Simulation summary

We ran r2SCAN meta-GGA on ZrBeSi [I4<sub>1</sub>md, tetragonal] and found that its calculated density is 4.87 g cm⁻³, its E<sub>compound</sub> − E<sub>competing</sub> phases is -103 meV per atom, its atomization energy per atom is 5.50 eV/atom and its Fermi-level density of states is 0.06 per eV per atom. Experiment gives ZrBeSi (filled NiAs type, P63/mmc) a density of 4.95 g/cm³ (X-ray diffraction).
We ran r2SCAN meta-GGA on LiN [Immm, orthorhombic] and found that its E<sub>form</sub> is -0.26 eV/atom.
When KScO2 [P63/mmc] is calculated with r²SCAN+rVV10, the theoretical lowest direct bandgap is 4.78 eV.
We ran r2SCAN meta-GGA on YSnTe [P4/nmm] and found that its E<sub>form</sub> is -1.11 eV/atom.
We ran r2SCAN meta-GGA on LuTl<sub>3</sub> [Pm-3m, cubic] and found that its calculated density is 12.67 g cm⁻³, its E<sub>compound</sub> − E<sub>competing</sub> phases is 11 meV per atom, its atomization energy per atom is 2.81 eV/atom and its Fermi-level density of states is 0.48 per eV per atom.
We ran r2SCAN meta-GGA on GdF3 [Pmmn] and found that its E<sub>form</sub> is -4.27 eV/atom. Experiment gives GdF3 (Pnma) a formation enthalpy of -1691 kJ/mol (298 K).
We ran r²SCAN+rVV10 on AgNbCl<sub>6</sub> [R3, rhombohedral] and found that its magnetization M is 0.00 Bohr magnetons per atom.
When Sr<sub>4</sub>Sb<sub>2</sub>O [I4mm, tetragonal] is calculated with r2SCAN meta-GGA, the magnetization M is 0.00 Bohr magnetons per atom.
We ran r2SCAN meta-GGA on PtAlO2 [P63/mmc] and found that its solar absorptivity of a planar surface is 53 % and its T<sub>vis</sub> (daylight, 200 nm thick film) is 1 %.
When defect chalcopyrite mercury thiogallate [I-4, tetragonal] is calculated with HSE06 hybrid DFT, the volume per atom is 23.1 Å³/atom. In the lab, it shows a volume of 22.21 Å³/atom (diffraction).
When Mg5CdTe2O12 [P1] is calculated with r2SCAN meta-GGA, the theoretical lowest direct bandgap is 3.39 eV.
When AsPTe<sub>2</sub>I<sub>2</sub> [P3m1, trigonal] is calculated with r²SCAN, averaged at 300 K, the direction-averaged hole mass is 0.54 m0.
We ran DD-r²SCANH with spin-orbit coupling on BaPb<sub>2</sub>S<sub>3</sub> [P-3m1, trigonal] and found that its energy by which the lowest direct gap exceeds the band gap with the DD-r2SCANH functional is 0.00 eV.
We ran r2SCAN meta-GGA on V2O5 [P-4m2] and found that its calculated density is 3.43 g cm⁻³, its E<sub>compound</sub> − E<sub>competing</sub> phases is 14 meV per atom and its atomization energy per atom is 5.83 eV/atom. Experiment gives V2O5 (Pmmn) a density of 3.357 g/cm³ and a cohesive energy of 5.6292 eV per atom (0 K).
When ordered AgTe<sub>1.5</sub>Se<sub>0.5</sub> [P-3m1, trigonal] is calculated with r²SCAN+rVV10, from the optical spectrum, the intraband plasma energy ħω_p is 3.02 eV.
We ran HSE06 hybrid DFT on NbOBrCl [C2, monoclinic] and found that its theoretical VBM–CBM gap is 1.79 eV.
When ThTc<sub>2</sub>Si<sub>2</sub> [I4/mmm, tetragonal] (species: Si) is calculated with r2SCAN meta-GGA, the energy released on reacting with solid Si is 1.04 eV per Si atom and the mass of Si taken up in step 1 relative to initial sample mass is 2.3 %.
We ran Boltzmann equation in PET-OMat, on a structure that the potential relaxed and DFT didn't on scandium vanadate [Cmcm, orthorhombic] (temperature: 300) and found that its MLIP-BTE fraction of phonon thermal conductivity arising from intermode tunneling at 300 K is 4 %, its Γ<sub>4ph</sub>/Γ<sub>total</sub> of heat-carrying modes (300 K, BTE, ML potential) is 8 % and its cutoff MFP giving half of the total lattice thermal conductivity at 300 K by the BTE with a machine-learned force field is 30.2 nm.
When strontium arsenate [R-3m, rhombohedral] is calculated with r2SCAN meta-GGA, the E<sub>form</sub> is -2.52 eV/atom. As measured, it has a formation enthalpy of -800.7 kcal/mol, or -2.671 eV/atom (single crystal, 298 K).
When Na<sub>2</sub>PdTe<sub>2</sub> [Cmc2<sub>1</sub>, orthorhombic] (gap: own, wavelength: 589, thickness: 500) is calculated with r²SCAN with independent particles and r²SCAN's gap, at long wavelengths, the long-wavelength refractive index (IPA) is 3.18 and the independent-particle birefringence Δn in the long-wavelength limit is 1.097.
We ran r2SCAN meta-GGA on Hg<sub>5</sub>Al [P6<sub>3</sub>/mmc, hexagonal] and found that its magnetization M is 0.00 Bohr magnetons per atom.
When La [R-3m] is calculated with anisotropic Eliashberg theory in PBEsol, the superconducting transition temperature from anisotropic Eliashberg theory is 8.2 K. Measurements on La (hexagonal, P63/mmc) find a superconducting temperature of 4.88 K.
When Ti<sub>5</sub>ON<sub>4</sub> [Immm, orthorhombic] is calculated with r2SCAN meta-GGA, the calculated density is 5.42 g cm⁻³, the E<sub>compound</sub> − E<sub>competing</sub> phases is 35 meV per atom, the atomization energy per atom is 6.62 eV/atom and the Fermi-level density of states is 0.50 per eV per atom.
When Cs2Li3I5 [C2/m] is calculated with HSE06 hybrid DFT, the theoretical VBM–CBM gap is 4.96 eV.